DFT results

Compound; Symmetry; Case; Functional; Remark; Result; measured
RuIr3; Pmmm; -; r2SCAN; -; electrical resistivity at 300 K 6.3 μΩ·cm; -
HfPdCuIn; Imm2; -; HSE06; -; computed band-gap energy 0.00 eV; -
bismuth telluride Bi2Te5; C2/m; -; r²SCAN+SOC; doubtful: it includes the strain energy of another functional's geometry; formation enthalpy -0.01 eV per atom; -
ZrCo2As2; I4/mmm; on the lattice of ZrCo2P2; HSE06; -; computed band-gap energy 0.00 eV; -
8H-silicon carbide; P63mc; under biaxial strain of +1% in the (0001) plane; PBEsol; -; "total energy per atom referenced to zero strain 3.711 meV per atom; half-trace of the in-plane stress tensor (compression negative) 5.710 GPa"; -
intermetallic Mg3Pt2CuGa3; P-62m; -; HSE06; -; computed band-gap energy 0.00 eV; -
Fe2BiSbO8; Immm; -; LDA; -; net spin moment 0.00 μ_B/atom; -
Ge5Sn3; R3m; -; PBEsol; without LO-TO splitting; highest-frequency Γ mode without LO–TO splitting 252 cm⁻¹; -
magnesium tantalum nitride Mg3TaN3; Cmcm; +2% (100) biaxial strain, out-of-plane dimension fixed; LDA; doubtful: the gap is so narrow that the bands may be crossed or inverted; computed smallest direct gap 0.121 eV; -
Hg5S4Te; I-4; -; r2SCAN; -; softest optical mode frequency at q = 0 (negative if unstable) 21.08 cm⁻¹; -
potassium gold iodide K5AuI4; C2/m; -; HSE06; -; computed band-gap energy 3.95 eV; -
barium disilicide (BaSi2); P6/mmm; under biaxial strain of -3% in the (11-20) plane; HSE06; -; computed band-gap energy 0.00 eV; unstrained BaSi2 (Pnma): band gap 1.24 eV (diffuse reflectance)